| Compound | Symmetry | measured | Functional | Remark | Result |
|---|---|---|---|---|---|
| Ba2 O6 Pb1 Tl1 | R-3 | - | r2SCAN | - | mass per unit volume 8.20 g/cm³; crystal binding energy relative to isolated atoms 4.29 eV/atom; density of states at the Fermi energy 0.315 per eV per atom |
| Al1 Ga1 O8 W2 | Cm | - | r2SCAN, of the electrons alone, at long wavelengths | - | index of refraction 2.366; birefringence 0.560 |
| S3 Tl2 Zr1 | P21/m | - | HSE06 | - | computed band gap 1.6 eV |
| As1 Ca1 Na1 | P4/nmm | - | r2SCAN | - | mass per unit volume 3.11 g/cm³; energy relative to competing phases 28 meV per atom; crystal binding energy relative to isolated atoms 3.03 eV/atom |
| HfS2I2 | C2/m | - | r2SCAN+rVV10, averaged at 300 K | - | ⟨mh*⟩ 2.84 m₀ |
| K2ReH9 (potassium nonahydridorhenate(VII)) | P-62m | highest zone-centre phonon = 1994 cm⁻¹ (powder, Raman spectroscopy) | r2SCAN | without LO-TO splitting | maximum zone-center phonon frequency (no LO-TO splitting) 2077 cm-1 |
| Bi2InS4Cl | C2/m | - | derived from perturbation theory for the dielectric response (r2SCAN) | - | refractive index for light polarised along the slowest principal axis 3.15; mean Born effective charge Z* of indium 4.04 e |
| LiBiSeBr2 | Cmcm | - | r2SCAN | - | electronic contribution to the dielectric constant 6.37 |
| Ge3 Li4 Mg2 Pt3 | P3m1 | - | r2SCAN | - | formation enthalpy -0.7 eV/atom |
| Li4WO5 | I4/m | - | r2SCAN | - | formation enthalpy -2.4 eV/atom |
| TlCuZnS2 | I-4m2 | - | r2SCAN+rVV10 | - | cell volume per atom 20 Å3/atom |
| CaZnIn2 | I4/mcm | - | r2SCAN+rVV10 | - | fraction of incident solar radiation absorbed by a flat surface 21 %; −ε1/ε2 at 532 nm 1.47; reflectance at 532 nm 78 %; light transmittance τv of a layer of thickness 10 nm under daylight illumination 23 %; polarization contrast in reflectance at 532 nm 5 points; intermediate-to-maximum principal plasma frequency ratio 1 |